Computed values

- strontium magnesium arsenide (SrMg2As2) (space group P-3m1, No. 164), +3% uniaxial strain along [0001]: B3LYP calculated band gap 2.58 eV
- Ga5AlN2Sb4 (space group P3m1, No. 156): vdW-DF2 calculated band gap 0.00 eV
- Cd4ZnS2Se3 (space group Imm2): HSE06 calculated band gap 1.78 eV
- beryllium cadmium selenide (BeCdSe2) (space group P-4m2, No. 115), +0.5% biaxial strain in the (001) plane: B3PW91 calculated band gap 2.82 eV
- Cs2MoOF5 (space group I4mm, No. 107), -1.2% biaxial strain in the (001) plane: HSE06 calculated band gap 3.30 eV
- ordered ZnS0.25Se0.75 (space group P-4m2, No. 115): HSE06 calculated band gap 2.33 eV
- zincblende Si0.5Ge0.5, -1.2% biaxial strain in the (110) plane: HLE17 calculated band gap 1.22 eV [experimental value: Si0.5Ge0.5 (alloy, amorphous): optical gap 1.45 eV (film, hydrogenated a-Si,Ge:H, about 50 at.% Ge, glow discharge, Tauc plot)]
- C54 titanium disilicide, -3.6% biaxial strain in the (001) plane, other dimensions held: r²SCAN calculated band gap 0.00 eV [experimental value: unstrained TiSi2 (Fddd): band gap 0 eV (a metal, no gap)]
- CaH2 (space group Fm-3m): HSE12 calculated band gap 1.39 eV
- magnesium cadmium zinc oxide (MgCd2ZnO4) (space group Cm, No. 8): PBEsol+D3(BJ) calculated band gap 0.39 eV
- scandium gallium nitride (Sc4Ga3N7) (space group R3m, No. 160), on the lattice of Sc4In3N7: HISS calculated band gap 2.32 eV
- Nb-Pd-Cu compound NbPdCu4 (space group F-43m, No. 216): GGA-PBEsol calculated band gap 0.00 eV
- cesium potassium palladium chloride (CsKPdCl4) (space group Pmmm, No. 47), -1.5% biaxial strain in the (001) plane: LAK calculated band gap 1.92 eV
- chalcopyrite zinc tin diphosphide: CAM-B3LYP+SOC calculated band gap 4.05 eV [experimental value: band gap 1.45 eV (298 K)]
- gallium indium arsenide (Ga2InAs3) (space group P3m1, No. 156): CAM-B3LYP calculated band gap 3.00 eV
- titanium iron silicide (TiFe2Si) (space group Fm-3m, No. 225): r²SCAN calculated band gap 0.79 eV [experimental value: TiFe2Si (full Heusler L2_1, Fm-3m): band gap 0.4 eV (film, 300 K, optical absorption)]
- beryllium mercury zinc sulfide (BeHgZnS3) (space group Imm2, No. 44), -1.5% biaxial strain in the (100) plane: LDA calculated band gap 1.09 eV
- ordered Ge0.25Si0.75 (space group P3m1, No. 156), +1.2% biaxial strain in the (0001) plane: ωB97X calculated band gap 5.19 eV
- Zr-Ru-Fe-Sn compound ZrRuFeSn (space group F-43m, No. 216), +2.4% uniaxial strain along [110], other dimensions held: GGA-PBEsol calculated band gap 0.00 eV
- B2Al3As5 (space group I-4m2, No. 119): r²SCAN calculated band gap 0.85 eV
- ordered Mg0.5Hg0.5O (space group R-3m, No. 166), at 4 GPa: TM calculated band gap 1.83 eV
- cubic zinc telluride, +2.4% uniaxial strain along [001], other dimensions held: HSE06 calculated band gap 2.08 eV [experimental value: unstrained ZnTe (F-43m): band gap 2.26 eV]
- InAl2P3 (space group Imm2), at 4 GPa: HSE06 calculated band gap 2.16 eV
- Mg6HfO8 (space group Fm-3m): HLE16 calculated band gap 5.58 eV
- magnesium metasilicate (space group R3c, No. 161): r²SCAN calculated band gap 6.44 eV [experimental value: MgSiO3 (enstatite, Pbca): band gap 8.8 eV (300 K, normal-incidence specular reflectance)]
- BeZnGe2As4 (space group I-42m): r²SCAN (remark: doubtful: the gap is so narrow that the bands may be crossed or inverted) calculated band gap 0.09 eV
- R-diniobium pentoxide: B1WC calculated band gap 3.61 eV [experimental value: Nb2O5 (phase not stated): band gap 3.4 eV (n-type)]
- Sc2InAl2N5 (space group C2/m), +1% biaxial strain in the (001) plane: mTASK calculated band gap 2.82 eV
- wolframite-type scandium orthotantalate, +1.5% biaxial strain in the (010) plane: GGA-PBEsol calculated band gap 3.96 eV
- ordered Hf0.75Zr0.25Se2 (space group P-3m1, No. 164): GGA-PBEsol calculated band gap 0.32 eV
- ScFBrI (space group R3m, No. 160): DD-PBE0 calculated band gap 3.05 eV
- LaCoPoO6 (space group P312, No. 149): HSE06 calculated band gap 2.86 eV